- Heusler Ni2NbAl: GGA-PBEsol (remark: the lattice has imaginary phonons at 295 K in one or more functionals) lattice constant a 5.9265 Å [measured: a = 5.969 Å (experimental value quoted from Waki et al.)]
- alloy Au0.75Pd0.25 with atoms randomly distributed on an fcc lattice: r²SCAN lattice constant a 4.069 Å, mean Au-Au bond length 2.891 Å, mean Au-Pd bond length 2.859 Å, mean Pd-Pd bond length 2.867 Å
- cubic zinc-blende GaN with 16.7% of the cations substituted by Zn and 8.33% by Ta, stress-free, one quasi-random Ga36Zn8Ta4N48 cell: r²SCAN (remark: not checked against measurements) lattice constant a 4.548 Å
- (Zn, Hf)-codoped GaN in the rocksalt structure (12.5% and 12.5% of cation sites, respectively), stress-free, one quasi-random Ga36Zn6Hf6N48 cell: LDA (remark: not checked against measurements) lattice constant a 4.249 Å
- cubic YCd3 in Fm-3m: GGA-PBEsol lattice constant a 7.047 Å [measured: a = 7.412 Å (diffraction)]
- ZrO2 in the polar orthorhombic Pca2_1 structure doped with Si at 6.25% of cation sites and containing uncompensated O vacancies at 3.12% of O sites, stress-free, one quasi-random Zr30Si2O62 cell: r²SCAN (remark: not checked against measurements) lattice constant a 5.283 Å, lattice constant b 5.051 Å, lattice constant c 5.062 Å
- antifluorite dirhodium phosphide: GGA-PBEsol lattice constant a 5.4836 Å [measured: a = 5.516 Å]
- scandium-doped zinc blende GaN, 8.33 at.% on the cation sublattice, stress-free, one quasi-random Ga44Sc4N48 cell: r2SCAN+rVV10 lattice constant a 4.521 Å
- wurtzite Al0.83Sc0.17N alloyed with In at 2.08% of the cation sites, stress-free, one quasi-random Al39Sc8InN48 cell: r2SCAN+rVV10 (remark: not checked against measurements) lattice constant a 3.185 Å, lattice constant c 5.026 Å
- rhombohedral zirconium monochloride (ZrCl) in R-3m: r²SCAN (remark: without dispersion, so weakly bound layers or chains may lie too far apart; the lattice has imaginary phonons at 295 K in one or more functionals) lattice constant a (hexagonal axes) 3.443 Å, lattice constant c (hexagonal axes) 27.533 Å
- GaN with 8.33% cation-site Gd doping in the layered-hexagonal (h-BN-type) phase, layers held planar, clamped to the wurtzite phase's (0001) plane at +1% biaxial strain, one quasi-random Ga44Gd4N48 cell: LDA (remark: not checked against measurements) lattice constant a 3.241 Å, lattice constant c 4.956 Å
- cation-codoped polar orthorhombic Hf0.5Zr0.5O2 containing Sc (12.5% of cation sites) and Ta (12.5% of cation sites), stress-free, one quasi-random Hf12Zr12Sc4Ta4O64 cell: HSE (remark: not checked against measurements) lattice constant a 5.239 Å, lattice constant b 5.016 Å, lattice constant c 5.051 Å
- wurtzite AlN alloyed with Y at 33.3% of the cation sites, (0001) film at +2% biaxial strain, one quasi-random Al32Y16N48 cell: r²SCAN (remark: not checked against measurements) lattice constant a 3.417 Å, lattice constant c 5.074 Å
- wurtzite AlN alloyed with B at 6.25% of the cation sites, stress-free, one quasi-random Al45B3N48 cell: LDA (remark: not checked against measurements) lattice constant a 3.056 Å, lattice constant c 4.895 Å
- zinc blende GaN with Sc on 58.3% of the cation sites, stress-free, one quasi-random Sc28Ga20N48 cell: r2SCAN+rVV10 lattice constant a 4.709 Å
- dysprosium-doped zinc blende AlN, 4.17 at.% on the cation sublattice, stress-free, one quasi-random Al46Dy2N48 cell: r2SCAN+rVV10 (remark: not checked against measurements) lattice constant a 4.402 Å
- wurtzite AlN, (0001) film at +3% biaxial strain: r2SCAN+rVV10 (remark: not checked against measurements) lattice constant a 3.197 Å, lattice constant c 4.882 Å
- GaN with 16.7% cation-site Y doping in the layered-hexagonal (h-BN-type) phase, layers held planar, clamped to the wurtzite phase's (0001) plane at +2% biaxial strain, one quasi-random Ga40Y8N48 cell: r²SCAN (remark: not checked against measurements) lattice constant a 3.358 Å, lattice constant c 4.958 Å
- anatase (TiO2)_16 containing 1 substitutional Si at Ti positions, stress-free, space group P-4m2, the ideal anatase cell's axes a ≤ b: GGA-PBEsol (remark: not checked against measurements) lattice constant a 3.750 Å, lattice constant b 3.750 Å, lattice constant c 9.516 Å, volume per formula unit 33.46 Å³
- rutile phase of TiO2, (001) film at +3% biaxial strain, space group I-4, the ideal rutile cell's axes a ≤ b: LDA (remark: not checked against measurements) lattice constant a 4.688 Å, lattice constant b 4.688 Å, lattice constant c 2.874 Å, volume per formula unit 31.58 Å³
- perovskite BaTiO3 with 1 Ba for Ti and 1 O vacancy in 8 formula units, lowest arrangement found, stress-free, space group Cm, pseudocubic axes a ≤ b ≤ c: LDA (remark: not checked against measurements; its symmetry isn't settled) lattice constant a 3.974 Å, lattice constant b 3.974 Å, lattice constant c 4.362 Å, volume per formula unit 68.89 Å³, mean bond angle at the anions that join octahedra 163.5 degrees, largest deviation of a cell angle from 90° 0.6 degrees
- ZrW2 in Fd-3m: r²SCAN lattice constant a 7.630 Å [measured: a = 7.625 Å (cubic)]
- wurtzite AlN with Sc on 33.3% of the cation sites, (0001) film at +1% biaxial strain, one quasi-random Al32Sc16N48 cell: r2SCAN+rVV10 (remark: not checked against measurements) lattice constant a 3.294 Å, lattice constant c 4.929 Å
- polar orthorhombic (Pca21) Hf0.5Zr0.5O2 with Pb on 3.12% of the cation sites and compensating vacancies on 1.56% of the O sites, stress-free, one quasi-random Zr16Hf15PbO63 cell: r2SCAN+rVV10 (remark: not checked against measurements) lattice constant a 5.267 Å, lattice constant b 5.036 Å, lattice constant c 5.081 Å
- polar orthorhombic (Pca21) HfO2 with Lu on 6.25% of the cation sites and Ta on 6.25% of the cation sites, stress-free, one quasi-random Hf28Lu2Ta2O64 cell: HSE (remark: not checked against measurements) lattice constant a 5.248 Å, lattice constant b 5.039 Å, lattice constant c 5.067 Å
- perovskite CaTiO3 with 6 Y for Ca and 6 Al for Ti in 8 formula units, one quasi-random cell, stress-free, space group Pm, pseudocubic axes a ≤ b ≤ c: LDA (remark: not checked against measurements) lattice constant a 3.679 Å, lattice constant b 3.700 Å, lattice constant c 3.707 Å, volume per formula unit 50.44 Å³
- polar orthorhombic (Pca21) ZrO2 with Sr on 3.12% of the cation sites and compensating vacancies on 1.56% of the O sites, (111) film at +3% biaxial strain, one quasi-random Zr31SrO63 cell: LDA (remark: not checked against measurements) lattice constant a 5.268 Å, lattice constant b 5.087 Å, lattice constant c 5.098 Å
- (Zn, Ti)-codoped GaN in the rocksalt structure (16.7% and 16.7% of cation sites, respectively), stress-free, one quasi-random Ga32Zn8Ti8N48 cell: GGA-PBEsol (remark: not checked against measurements) lattice constant a 4.244 Å
- anatase TiO2 with 2 Nd for Ti and 1 O vacancy in 8 formula units, lowest arrangement found, stress-free, space group P1, the ideal anatase cell's axes a ≤ b: GGA-PBEsol (remark: not checked against measurements; the anatase cell is probably only metastable; the anatase cell is partly reconstructed) lattice constant a 3.716 Å, lattice constant b 3.968 Å, lattice constant c 10.729 Å, volume per formula unit 38.94 Å³, largest deviation of a cell angle from 90° 8.8 degrees
- anatase TiO2 supercell of 16 formula units with 1 Al and 1 P substituting for Ti, lowest arrangement found, stress-free, space group P1, the ideal anatase cell's axes a ≤ b: GGA-PBEsol (remark: not checked against measurements) lattice constant a 3.714 Å, lattice constant b 3.790 Å, lattice constant c 9.647 Å, volume per formula unit 33.95 Å³, largest deviation of a cell angle from 90° 0.3 degrees
- Sr2TiO4:La,Na (RP structure, 1 La_Sr and 1 Na_Sr per 4 f.u.), lowest arrangement found, stress-free, space group Cm, the ideal Ruddlesden-Popper cell's axes a ≤ b: GGA-PBEsol (remark: not checked against measurements) lattice constant a 3.859 Å, lattice constant b 3.861 Å, lattice constant c 12.479 Å, volume per formula unit 92.96 Å³, mean bond angle at the anions that join octahedra 174.0 degrees, largest deviation of a cell angle from 90° 0.1 degrees
- Hf/C co-substituted B1-Al0.75Sc0.25N (Hf on 8.33% of cation sites, C on 8.33% of anion sites), stress-free, one quasi-random Al32Sc12Hf4C4N44 cell: r2SCAN+rVV10 (remark: not checked against measurements) lattice constant a 4.241 Å